At the PET-MAD-S 1.6 (machine-learned potential) level, Pt3Nb (space group I4/mmm, #139) shows a volume per atom of 15.6 Å3/atom. Experimentally, Pt3Nb (P21/m) has a volume of 15.35 Å³/atom (diffraction).
According to r²SCAN, MoReVNbB4 (space group Amm2, #38) (2 + 2 superlattice) has a N(E) within ~0.4 eV of EF of 0.411 states/eV per atom.
At the r²SCAN level, Al2BiGaO6 (space group R3, #146) (1 + 1 superlattice) shows a directionally averaged hole effective mass (harmonic mean) of 1.723 m_e.
According to HSE, SnAlPd2 (space group P2_1/c, #14) (2 + 2 superlattice) has a volume per atom of 17.3 Å3/atom.
According to MS1, RhV (space group Cmmm, #65) (remark: doubtful: it includes the strain energy of another functional's geometry) has a formation energy of -0.49 eV atom⁻¹.
According to GGA-PBEsol, AlMgB4 (space group P6/mmm, #191) (1 + 1 superlattice) has a volume per atom of 8.9 Å3/atom.
According to PET-OMat-S (machine-learned potential), PdPtFe2Si2 (space group P4mm, #99) has a formation energy of -0.46 eV atom⁻¹.
According to r²SCAN, Mo3NbTiTa (space group P2/c, #13) (2 + 2 superlattice) has a volume per atom of 16.5 Å3/atom.
At the HSE level, ruthenium oxide (RuO2) (space group P4_2/mnm, #136) (remark: doubtful: it includes the strain energy of another functional's geometry) shows a formation energy of -1.03 eV atom⁻¹. When it is measured, the formation enthalpy is -1.054 eV/atom (tetragonal, 298 K).
At the HSE level, ordered SnZnTe0.5S0.5Se (space group P3m1, #156) (2 + 2 superlattice) (remark: doubtful: it includes the strain energy of another functional's geometry) shows a formation energy of -0.41 eV atom⁻¹.
At the MACE-MPA-0 (machine-learned potential) level, PtCo3 (space group P4/mmm, #123) shows a formation energy of -0.02 eV atom⁻¹.
According to AM05, Ta2NiRh (space group Pmm2) (1 + 1 superlattice) has a formation energy of -0.29 eV atom⁻¹.